Computed values

compound	space group	system	theory	average volume per atom [A^3/atom]	observed
zincblende indium phosphide	-	-	GGA-PBEsol	25.3	volume = 25.03 Å³/atom (diffraction)
KF	Fm-3m	+1.5% biaxial strain in the (001) plane	PET-OMat-S (machine-learned potential)	20.4	unstrained KF (Fm-3m): volume = 19.11 Å³/atom (diffraction)
AlLaSi	P-6m2, #187	-	GGA-PBEsol	22.3	-
hexagonal lithium peroxide	P6$_3$/mmc, #194	+1.5% biaxial strain in the (11-20) plane	AM05	8.4	unstrained LiO (P63/mmc): volume = 8.37 Å³/atom (diffraction)
cubic lithium bismuthide	-	-	r²SCAN	18.6	-
cubic boron arsenide	F-43m, #216	-	GGA-PBE	14.0	volume = 13.63 Å³/atom (diffraction)
TlSe-type thallium indium diselenide	-	-	PET-OMAD-S (machine-learned potential)	27.1	volume = 27.77 Å³/atom (diffraction)
cubic sodium sulfide	-	-	LDA	21.7	volume = 23.39 Å³/atom (diffraction)
ordered Zn$_{0.5}$Hg$_{0.5}$Se	P3m1, #156	-	Stillinger-Weber (force field)	25.3	-
MoSiV	F-43m, #216	-	PBE+rVV10L	16.8	-
AlAs$_2$In$_2$Sb	I-4m2, #119	-	PET-MAD-S 1.6 (machine-learned potential)	28.4	-
ordered Sr$_{0.75}$Ca$_{0.25}$Te	Pm-3m, #221	-	GGA-PBEsol	34.9	-
CdO	Fm-3m	-	GGA-PBE	13.5	volume = 12.95 Å³/atom (diffraction)
IrO2	P42/mnm	-1.5% biaxial strain in the (100) plane	MACE-MPA-0 (machine-learned potential)	11.0	unstrained IrO2 (P42/mnm): volume = 10.68 Å³/atom (diffraction)
niobium carbide (NbC)	P6$_3$/mmc, #194	-	GGA-PBE	11.3	NbC (Fm-3m): volume = 11.16 Å³/atom (diffraction)
Sc2GaN3	I4/mmm	-	r²SCAN	10.9	-
ordered Zr$_{0.25}$Hf$_{0.75}$N	Pm-3m, #221	-	PET-OMAD-S (machine-learned potential)	11.5	-
CNTi$_2$	P4/nmm, #129	2 + 2 superlattice	GFN1-xTB (tight binding)	9.5	-
double perovskite Ba2MgWO6	Fm-3m	at 5 GPa	PET-OMat-S (machine-learned potential)	13.4	Ba2MgWO6 (Fm-3m) at ambient pressure: volume = 13.32 Å³/atom (diffraction)
antiperovskite Ti3InC	Pm-3m	-	PET-MAD-S 1.6 (machine-learned potential)	15.1	-
B2 IrAl	Pm-3m	-	GGA-PBE	13.8	-
B2 AgLi	-	+2% biaxial strain in the (110) plane	LDA	14.4	unstrained AgLi (Pm-3m): volume = 15.90 Å³/atom (diffraction)
AsGa$_2$N	P-4m2, #115	-	revPBE+D3(BJ)	16.5	-
rocksalt scandium monosulfide	Fm-3m, #225	+0.75% uniaxial strain along [110]	GGA-PBE	17.8	unstrained ScS (Fm-3m): volume = 17.23 Å³/atom (diffraction)
NbW	Pm-3m, #221	-	r²SCAN	16.8	-
Ta	Im-3m	+3% biaxial strain in the (001) plane	spline MEAM (force field)	18.8	unstrained Ta (Im-3m): volume = 18.06 Å³/atom (diffraction)
cubic zinc sulfide	-	at 9 GPa	PBEsol+D3	17.5	ZnS (F-43m) at ambient pressure: volume = 19.84 Å³/atom (diffraction)
ScCu2Si2	I4/mmm	-	PET-OMAD-S (machine-learned potential)	14.3	-
Zn2C	Fm-3m	-	PET-MAD-S 1.6 (machine-learned potential)	11.3	-
Nb$_3$Ti	P4/mmm, #123	-	LDA	16.8	-
AuGeSc	P6$_3$mc, #186	-1.5% biaxial strain in the (0001) plane	GGA-PBEsol	17.9	unstrained AuGeSc (P63mc): volume = 18.34 Å³/atom (diffraction)
CsCl-type ruthenium aluminide	-	-0.8% uniaxial strain along [110]	SevenNet-l3i5 (machine-learned potential)	13.5	unstrained RuAl (Pm-3m): volume = 13.39 Å³/atom (diffraction)